* Ag₃AsO₄ (R3c), Na on the Ag site (NaAg), 1 in every 12 substituted: DFT (r2SCAN) calculated widest gap near the Fermi level 0.550 eV, calculated gap between filled and empty levels 0.550 eV [measured: undoped Ag3AsO4 (P-43n): band gap 1.6 eV (powder)]
* W₂FeLiO₈ (C2/c), neutral vacant W site (VW), calculated in a cell of 48 atoms: PBE0-1/3 (remark: not the ground state) calculated widest gap near the Fermi level 2.649 eV, calculated gap between filled and empty levels 2.649 eV, net spin moment of the cell 14 μB, largest spin moment on one atom 3.544 μB
* ordered Mg₀.₂₅Hg₀.₇₅Te (R3m): hybrid DFT (HSE06) calculated widest gap near the Fermi level 0.434 eV, calculated gap between filled and empty levels 0.434 eV
* GaIn₆P₄As₃ (Cm), neutral antisite As on the In sublattice (AsIn) (site 5 of 6), calculated in a cell of 42 atoms: hybrid DFT (HSE06) calculated widest gap near the Fermi level 0.307 eV, calculated gap between filled and empty levels 0.307 eV, net spin moment of the cell 0.000 μB, largest spin moment on one atom 0.000 μB
* In6GaPAs6 (R3m), neutral O interstitial, 42-atom cell: hybrid DFT (HSE06) calculated widest gap near the Fermi level 0.340 eV, calculated gap between filled and empty levels 0.340 eV
* Co₂B₂O₅ (P1̄), Cd on the Co site (CdCo) (site 2 of 2), 1 in every 8 substituted: sX-LDA calculated widest gap near the Fermi level 4.851 eV, calculated gap between filled and empty levels 4.851 eV, net spin moment of the cell 21 μB, largest spin moment on one atom 2.839 μB
* SrMg3SnN4 (Cm): mBJ calculated widest gap near the Fermi level 1.954 eV, calculated gap between filled and empty levels 1.954 eV
* BiLuO₄ (C2/c), neutral vacant Lu site (VLu), calculated in a cell of 24 atoms: AM05 (remark: doubtful) calculated widest gap near the Fermi level 0.223 eV
* BaTiO3 (Amm2), Cd substituting for Ti, 1 in 8: hybrid DFT (HSE06) (remark: doubtful: the moment doesn't fit the electron count, so bands are partly filled on this k-mesh) calculated widest gap near the Fermi level 3.237 eV, calculated gap between filled and empty levels 0.000 eV, net spin moment of the cell 1.5 μB, largest spin moment on one atom 0.116 μB [measured: undoped BaTiO3 (tetragonal, P4mm): band gap 3.3 eV]
* Al₁₉In₄GeAs₄Sb₂₀ (P3m1): hybrid DFT (HSE06) calculated widest gap near the Fermi level 0.352 eV, calculated gap between filled and empty levels 0.000 eV
* VBa₂N₃ (Cmcm), P on the N site (P_N) (6-fold site), 1 in every 18 substituted: DD-RSH-CAM calculated widest gap near the Fermi level 2.429 eV, calculated gap between filled and empty levels 2.429 eV
* ordered Mg₀.₂₅Zn₀.₇₅S₀.₈₇₅Se₀.₁₂₅ (Cm), In on the Zn site (InZn) (site 1 of 6), 1 in every 12 substituted: r2SCAN+SOC calculated widest gap near the Fermi level 1.988 eV, calculated gap between filled and empty levels 0.000 eV
* CuLuO₂ (R3̄m): RS-DDH calculated widest gap near the Fermi level 4.332 eV, calculated gap between filled and empty levels 4.332 eV
* orthorhombic SiS₂, Li on the Si site (LiSi), 1 in every 12 substituted: HSE06+D3(BJ) calculated widest gap near the Fermi level 2.182 eV, calculated gap between filled and empty levels 1.302 eV, net spin moment of the cell 1 μB, largest spin moment on one atom 0.370 μB
* Cd18Se6Te11S (P31m): hybrid DFT (HSE06) calculated widest gap near the Fermi level 1.130 eV, calculated gap between filled and empty levels 1.130 eV
* Ta₃LaO₉ (Pnma), neutral antisite Ta on the La sublattice (TaLa), calculated in a cell of 52 atoms: hybrid DFT (HSE06) calculated widest gap near the Fermi level 2.472 eV, calculated gap between filled and empty levels 0.000 eV [measured: undoped Ta3LaO9 (perovskite): band gap 3.87 eV]